Calculated properties

C [R-3] / rSCAN / computed energy band gap 3.51 eV; vs expt.: C (phase not stated): band gap = 5.48 eV (0 K, indirect)
MoTeO6 [Pmn21], -2% isotropic strain within the (010) plane / rev-vdW-DF2 / lattice parameter along the a axis 3.704 Å / cell length b 13.91 Å / cell parameter along the c axis 3.733 Å / mass per unit volume 5.517 g/cm^3 / ⟨d_NN⟩ 1.837 Å / shortest Te–neighbor distance in the first coordination shell 1.835 Å
GdRu2Ge2 [I4/mmm], -1% isotropic strain within the (001) plane / PBEsol / magnetic moment per atom 1.41 Bohr magnetons per atom; vs expt.: unstrained GdRu2Ge2 (I4/mmm): saturation moment per atom = 1.4 μB (in a saturating field, 2 K, vibrating-sample magnetometry)
CuNi [P-6m2] / PBEsol / average Fermi velocity 3.268 10⁵ m/s
Mn2SeTe [P-6m2], -2.4% biaxial strain in the (0001) plane / PBE (remark: doubtful) / DOS within ~0.2 eV of E_F 0.127 states/eV per atom
Sn (tin) [P63/mmc] / PET-MAD-S 1.6 (machine-learned potential) / lowest optical phonon frequency at Γ (imaginary shown as negative) 30.33 1/cm
ScLuBiAlO6 [R3] / SevenNet-l3i5 (machine-learned potential) / lowest optical phonon frequency at Γ (imaginary shown as negative) 110.1 1/cm
Sr2ZrRuO6 [P4/mmm] / r2SCAN+rVV10 (remark: not the ground state) / DOS within ~0.2 eV of E_F 0.202 states/eV per atom / spin polarisation of the electronic states near the Fermi level -87.05 % / maximum site-projected spin moment 1.563 μ_B